DFT results

DFT-PBE gives KCaWNbO6 (space group F-43m, no. 216) (under 7.5 GPa pressure) a density of states within about 0.2 eV of the Fermi level of 0.232 states/eV per atom.
HSE06@PBE gives a 2D form of BiInSe3 (+3.6% in-plane uniaxial strain perpendicular to the shortest lattice vector, other dimensions fixed) a calculated band gap of 1.2 eV.
rev-vdW-DF2 predicts that Pb2BiTaO6 (space group Pmm2, no. 25) has a lattice constant a of 3.942 Å, a lattice constant b of 7.975 Å, a lattice constant c of 5.394 Å, a density of 8.817 g/cm³ and a mean distance to the nearest neighbour of 2.095 Å.
In experiments on unstrained TiSi2 (Fddd), the volume is 14.14 Å³/atom (diffraction). DFT-PBE gives C54 titanium disilicide (space group Fddd, no. 70) (+1% (001) biaxial strain) a volume of 14 Å³/atom.
Stillinger-Weber (force field) predicts that ordered CdTe0.75Se0.25 (space group P-43m, no. 215) (+1.5% (111) biaxial strain) (remark: without LO-TO splitting) has a highest zone-center phonon of 224 cm-1.
DFT-PBEsol gives PdAu2In3 (space group Cmmm, no. 65) (-2% (100) biaxial strain) a calculated band gap of 0.0 eV.
When BaZrO3 (Pm-3m) is measured, the volume is 14.73 Å³/atom (diffraction). DFT-PBE predicts that cubic barium zirconium oxide (space group Pm-3m, no. 221) has a volume of 15 Å³/atom.
HSE03 predicts that SbTaCl8 (space group P2, no. 3) has a calculated smallest direct gap of 2.616 eV.
In experiments on CaF2 (Fm-3m), the highest zone-centre phonon is 323 cm⁻¹ (fluorite, single crystal, 300 K, Raman spectroscopy). DFT-PBE gives CaF2 (space group Fm-3m) (remark: without LO-TO splitting) a highest zone-center phonon of 307 cm-1.
BLYP gives IrAu (space group Pm-3m, no. 221) (remark: doubtful) a formation energy of 0.6 eV/atom.
HSE06@PBE predicts that ordered W0.5Mo0.5STe (space group Cm, no. 8) (-0.75% (100) biaxial strain) has a calculated smallest direct gap of 1.539 eV.
DFT-PBEsol gives AuCuBi (space group P4/nmm) a density of states within about 0.2 eV of the Fermi level of 0.364 states/eV per atom.
WC gives Hf2TiVO8 (space group P2/m, no. 10) a magnetic moment of 0.1 μB/atom.
PW91 predicts that B2NP (space group P-3m1, no. 164) has a density of states within about 0.2 eV of the Fermi level of 0.097 states/eV per atom.
DFT (r2SCAN) gives InCu7O4 (space group C2/m, no. 12) (+2.25% equibiaxial strain in (001), other strain components zero) an energy relative to the unstrained cell of 7.880 meV/atom and a mean in-plane stress, positive in tension of 3.752 GPa.
PBE+D3(BJ) predicts that SnPF (space group P3m1, no. 156) has a hole mass (harmonic mean over directions) of 0.312 m_e.
hybrid DFT (HSE06) gives HfNF (space group F-43m, no. 216) (-1.2% uniaxial deformation along [111]) a calculated band gap of 5.4 eV.
Experiment gives NdNi2Ge2 (I4/mmm) a = 4.115, c = 9.842 Å (CeAl2Ga2 type). DFT-PBE gives NdNi2Ge2 (space group I4/mmm, no. 139) a lattice constant a of 4.137 Å, a lattice constant c of 10.00 Å, a density of 7.897 g/cm³ and a mean distance to the nearest neighbour of 2.546 Å.
DFT (LDA) gives MnBr2 (space group C2/m) (+1.6% biaxial strain in the (001) plane, other dimensions held) a magnetic moment of 0.0 μB/atom.
DFT-PBEsol gives Hf2Zr2C3N (space group R3m, no. 160) (+2% uniaxial deformation along [0001]) a mean transverse strain of -0.405 %.
DFT (LDA) gives ordered Hf0.25Zr0.75O2 (space group C222, no. 21) (+1.5% (100) biaxial strain) (remark: without LO-TO splitting) a highest zone-center phonon of 801 cm-1.
DFT (LDA) predicts that a 2D form of ordered PtS0.5Se1.5 (remark: doubtful) has an electron affinity of 4.5 eV.
DFT-PBEsol predicts that ordered ZnS0.2Se0.8 (space group R3m, no. 160) (+1% (0001) biaxial strain) has a lattice constant a of 3.981 Å, a lattice constant c of 47.98 Å, a density of 5.104 g/cm³, a mean distance to the nearest neighbour of 2.410 Å, a shortest distance from S to its first shell of neighbours of 2.322 Å and a longest distance from S to its first shell of neighbours of 2.392 Å.
Experimentally, ZnGeN2 (Pna21) has a volume of 11.40 Å³/atom (diffraction). DFT-PBEsol predicts that beta-NaFeO2-type zinc germanium dinitride has a volume of 11 Å³/atom.